Simulation summary

VWO5 (space group No. 62) | r2SCAN+U | density 5.01 g/cm³
ZnTaWN3 (space group No. 160) | r2SCAN+rVV10 | density 12.44 g/cm³ | energy above competing phases 93 meV/atom | cohesive energy 6.17 eV/atom
Ga3SiAs3 (space group No. 146), no spin | r²SCAN | volume 22.4 Å³/atom
(1 1 -2) SrLa4Pb2GeBi surface (space group No. 12) | r²SCAN | surface energy 0.82 J/m2
(2 1 1) trifluorosulfonium tetrafluoroborate surface (space group No. 197) | r2SCAN+rVV10 | surface energy 0.04 J/m2
Ti4ZnB6 (space group No. 65) | linear response in r2SCAN | electron-phonon coupling λ 0.21
BIBO (space group No. 4), no spin | r²SCAN | volume 8.9 Å³/atom; vs measured: BiB3O6 (C2): volume = 11.13 Å³/atom (diffraction)
(01-12) Ca2Mg2AlON3 surface (space group No. 156) | r²SCAN (remark: may be polar) | surface energy 1.17 J/m2
ZnAl2SnAs4 (space group No. 121) | r²SCAN | volume 24.0 Å³/atom
Cu2Be4SiO8 (space group No. 132) | r2SCAN+U | net moment 0.00 μB/atom
Ti3Po2O10 (space group C2/c) | r²SCAN | density 6.72 g/cm³ | energy above competing phases 7 meV/atom | cohesive energy 5.54 eV/atom
Os8Al4Ge3Si6 (space group No. 15) | HSE06 | theoretical band gap 1.34 eV